According to PET-MAD-S 1.6+D3(BJ) (machine-learned potential), carbon bisulfide in P4_2/mnm (pressurized to 1.5 GPa) has a volume of 22.0 Å³ per atom.
According to GGA-PBEsol, Fe3Ge in Pm-3m (+1% isotropic strain within the (001) plane) has a volume of 11.6 Å³ per atom. Experiment gives unstrained Fe3Ge (P63/mmc) a volume of 12.21 Å³/atom (diffraction).
At the PET-MAD-S 1.6 (machine-learned potential) level, Ag5Li3 in P4/mmm (+0.5% biaxial strain in the (110) plane) shows a volume of 17.8 Å³ per atom.
According to r²SCAN+D3(BJ), C4H2N2O4 in P2_1/c (pressurized to 4.5 GPa) has a volume of 8.5 Å³ per atom. Measurements on C4H2N2O4 (P21/c) at ambient pressure find a volume of 10.12 Å³/atom (293 K, diffraction).
At the r²SCAN level, Ir3Al in I4/mcm shows a volume of 14.1 Å³ per atom.
According to r²SCAN, Cr5Se4 in I4/m has a volume of 16.1 Å³ per atom.
According to r²SCAN, Mg2Co2Ga3 in C2/m (+1% isotropic strain within the (001) plane) has a volume of 15.3 Å³ per atom.
According to BEEF-vdW, AuCu2Li in I-4m2 has a volume of 14.1 Å³ per atom.
At the GGA-PBEsol level, La2MnZnAs2S2 in P-4m2 shows a volume of 22.0 Å³ per atom.
According to r²SCAN, NbPt2 in Fd-3m has a volume of 16.5 Å³ per atom. In experiments on NbPt2 (Immm), the volume is 15.60 Å³/atom (diffraction).
According to r²SCAN, NiAuZn10 in Imm2 has a volume of 13.8 Å³ per atom.
At the HSE12s level, L12 PdCu3 in Pm-3m shows a volume of 12.9 Å³ per atom. Experimentally, it has a volume of 12.56 Å³/atom (diffraction).
According to r²SCAN+rVV10, Ti2Nb3Co5 in P4/mmm has a volume of 13.3 Å³ per atom.
At the HSE level, Y2W in I4/mmm shows a volume of 26.5 Å³ per atom.
According to SevenNet-0+D3(BJ) (machine-learned potential), GaAl3P4 in Pmm2 has a volume of 20.2 Å³ per atom.
According to r²SCAN, Mg2AgO6I in R3 (ordering with R3 symmetry, 88% of pairs unlike) has a volume of 11.6 Å³ per atom.
At the r²SCAN level, SrLaAgSe3 in C2/m (+1.5% isotropic strain within the (010) plane) shows a volume of 28.8 Å³ per atom.
At the r²SCAN level, Y8C2BiPb3 in Amm2 (+0.8% isotropic strain within the (001) plane) shows a volume of 26.9 Å³ per atom.
At the PET-OMat-S (machine-learned potential) level, Os6BSi2 in P-62m shows a volume of 13.0 Å³ per atom.
According to r²SCAN, Zn2GaAl3O8 in Cm has a volume of 9.9 Å³ per atom.
At the r²SCAN level, Y6As2SbBi3 in C2/m (pressurized to 3 GPa) shows a volume of 27.7 Å³ per atom.
According to r²SCAN+D3(BJ), molybdenum monoboride in I4_1/amd (-4.5% uniaxial deformation along [001]) has a volume of 10.0 Å³ per atom. Measurements on unstrained MoB (I41/amd) find a volume of 10.23 Å³/atom (diffraction).
At the optB88-vdW level, V4InAlC2 in P-6m2 shows a volume of 12.7 Å³ per atom.
At the GGA-PBEsol level, Nb3Ta7 in C2/m shows a volume of 17.6 Å³ per atom.